First-principles data

At the r²SCAN+D4 level, BrI7Nb2 [No. 8] shows a V/N of 36.5 Å3/atom.

According to r²SCAN+rVV10, CuK2SbSe4 [No. 21] has a V/N of 26.8 Å3/atom.

According to HSE, Li2SiO3 [Cc] has a V/N of 9.8 Å3/atom. When Li2SiO3 (Cmc21) is measured, the volume is 9.84 Å³/atom (diffraction).

According to r²SCAN+rVV10, CuCrSe2 (copper chromium diselenide) [No. 164] has a V/N of 17.3 Å3/atom. When CuCrSe2 (R3m) is measured, the volume is 18.89 Å³/atom (diffraction).